DFT results

formula; symmetry; system; theory; mean atomic volume [Å³ per atom]; experiment
VCrPt6; P4/mmm; -; PBEsol; 14.4; -
AuCs5AsP; R3m, rhombohedral; -; r2SCAN; 39.3; -
NiWO4; P2/c; at 2 GPa; PET-OMat-S (machine-learned potential); 11.1; NiWO4 (P2/c) at ambient pressure: volume = 10.65 Å³/atom (diffraction)
NiCoW2Si2; R-3m, rhombohedral; -; r2SCAN; 14.5; -